{"compound": "Sn3HgSeTe3", "space_group": "Amm2", "method": "DFT-LDA", "remark": "doubtful: it includes the strain energy of another functional's geometry", "formation energy from the elements [eV/atom]": -0.22}
{"compound": "Ti2ZnGa", "space_group": "I4/mmm", "method": "r2SCAN meta-GGA", "electrical resistivity at 300 K [μΩ cm]": 27.6}
{"compound": "SrMgHfPt2", "space_group": "I-4m2", "method": "DFT (PBEsol)", "elastic constant C33 [GPa]": 148.8, "elastic constant C44 [GPa]": 25.01, "direction-averaged Drude plasma frequency [eV]": 3.511, "intraband plasma energy for polarisation parallel to the basal plane [eV]": 3.689, "free-carrier plasma energy in the c direction [eV]": 3.124, "ρ_0λ averaged over transport directions [10⁻¹⁶ Ω m²]": 17.25}
{"compound": "RbCdP", "space_group": "P63/mmc", "method": "r2SCAN+rVV10+SOC", "calculated direct band gap [eV]": 0.643}
{"compound": "cubic BAs", "space_group": "F-43m", "system": "under +1.12% shear between [110] and [001]", "method": "HSE06+BSE", "index of refraction at 589 nm (excitons included)": 3.353, "experiment": "unstrained BAs (F-43m): refractive index 3.02 (single crystal, at 778 nm, Brewster angle)"}
{"compound": "SrCaHgF6", "space_group": "Imm2", "method": "SevenNet-0 (machine-learned potential)", "mean atomic volume [Å³ per atom]": 15.3}
{"compound": "HfMoGe4", "space_group": "C2/m", "method": "DFT-LDA", "formation energy from the elements [eV/atom]": -0.29}
{"compound": "Y2HfIn2", "space_group": "Immm", "method": "TM", "density of electronic states g(E) within roughly 0.2 eV on either side of the Fermi level [states/eV per atom]": 1.131}
{"compound": "Na2PH", "space_group": "I4mm", "method": "r2SCAN meta-GGA", "m_h* (harmonic average over directions) [m0]": 0.612}
{"compound": "WOCl4", "space_group": "I4", "system": "ε_biax = +1% in the (001) plane, all other strains zero", "method": "r2SCAN+rVV10", "wavenumber of the lowest-lying optical phonon at the Brillouin zone centre (negative if imaginary) [1/cm]": 79.51}
{"compound": "NaBeSb", "space_group": "P-6m2", "method": "AM05", "elastic constant C44 [GPa]": 4.88, "Voigt-Reuss-Hill Poisson ratio ν_VRH": 0.273}
{"compound": "LiAlS2", "space_group": "I-42d", "method": "r2SCAN meta-GGA", "average electron effective mass [m0]": 0.43}